CaHfO3 (space group R3c) / HSE06 / calculated least direct gap 6.41 eV / calculated band gap with spin-orbit coupling 6.34 eV
magnesium silicon nitride (space group Pmc2₁, no. 26) / HSE06 / calculated least direct gap 4.73 eV; vs experiment: MgSiN2 (Pna21): smallest direct gap 6.35 eV (film, optical transmittance)